V2SeS in P-6m2; PET-OMat-S (machine-learned potential); G_VRH: 85.67 GPa; Young's modulus E in the Hill approximation: 202.2 GPa; c11: 162.1 GPa; c12: 33.24 GPa; c13: 88.60 GPa; c33: 274.6 GPa
B2 ZnAu; PET-OMAD-S (machine-learned potential); G_VRH: 20.46 GPa; Young's modulus E in the Hill approximation: 58.32 GPa; c11: 135.3 GPa; c12: 127.6 GPa; c44: 51.18 GPa; Poisson's ratio (Voigt–Reuss–Hill average): 0.425; vs observed: C11 = 147.4 GPa (single crystal, experiment), C12 = 133.9 GPa (single crystal, experiment), C44 = 54.52 GPa (single crystal, ultrasonic pulse echo)
AlFeLa2O6 in P4/mmm; PET-OMat-S (machine-learned potential); G_VRH: 108.9 GPa; Young's modulus E in the Hill approximation: 254.5 GPa; c11: 254.0 GPa; c12: 65.34 GPa; c13: 60.74 GPa; c33: 270.6 GPa
Ti4Zr3N7 in R3m; MACE-MPA-0 (machine-learned potential); G_VRH: 137.8 GPa; Young's modulus E in the Hill approximation: 350.4 GPa; c11: 426.8 GPa; c12: 154.7 GPa; c13: 178.0 GPa; c33: 425.5 GPa
SiGe in Pmna; MACE-MPA-0 (machine-learned potential); G_VRH: 46.19 GPa; Young's modulus E in the Hill approximation: 116.0 GPa
Co8AlMo2Ti in P3m1; SevenNet-l3i5 (machine-learned potential); G_VRH: 65.41 GPa; Young's modulus E in the Hill approximation: 178.4 GPa; c11: 347.2 GPa; c12: 171.7 GPa; c13: 157.5 GPa; c33: 302.9 GPa
Ta2Nb3N5 in R-3m; PET-OMat-S (machine-learned potential); G_VRH: 67.49 GPa; Young's modulus E in the Hill approximation: 187.4 GPa; c11: 376.5 GPa; c12: 216.6 GPa; c13: 258.1 GPa; c33: 300.3 GPa
GaAlAs2 in Pmn2_1; GFN1-xTB (tight binding); G_VRH: 29.60 GPa; Young's modulus E in the Hill approximation: 76.50 GPa
rock-salt indium mononitride; BLYP; G_VRH: 82.54 GPa; Young's modulus E in the Hill approximation: 203.0 GPa; c11: 203.7 GPa; c12: 85.81 GPa; c44: 103.4 GPa; Poisson's ratio (Voigt–Reuss–Hill average): 0.230
Al2Ru in I4/mmm; PBE; G_VRH: 120.4 GPa; Young's modulus E in the Hill approximation: 290.8 GPa; c11: 287.5 GPa; c12: 106.4 GPa; c13: 108.4 GPa; c33: 269.8 GPa
dimagnesium germanide (Mg2Ge) in Fm-3m, keeping the Mg2Sn lattice; PET-MAD-S 1.6+D3(BJ) (machine-learned potential); G_VRH: 29.33 GPa; Young's modulus E in the Hill approximation: 64.97 GPa; c11: 76.05 GPa; c12: 3.37 GPa; c44: 25.41 GPa; Poisson's ratio (Voigt–Reuss–Hill average): 0.108; vs observed: unstrained Mg2Ge (Fm-3m): shear modulus = 46.9 GPa (single crystal, isotropic average of measured single-crystal elastic constants), C11 = 117.9 GPa (sound velocities), C12 = 23 GPa, C44 = 46.5 GPa
LiNbO3-type lithium metatantalate; PBEsol; G_VRH: 88.72 GPa; Young's modulus E in the Hill approximation: 216.3 GPa; c11: 230.5 GPa; c12: 51.00 GPa; c13: 82.46 GPa; c33: 271.4 GPa; vs observed: shear modulus = 92.02 GPa (trigonal, 298 K, Hill average of measured adiabatic single-crystal elastic constants), Young's modulus = 200 GPa (approximate value), C11 = 233 GPa (single crystal, 298 K, constant field), C12 = 47 GPa (single crystal, 298 K), C13 = 81.1 GPa (single crystal, 298 K, constant electric field), C33 = 275 GPa (trigonal, single crystal, constant electric field)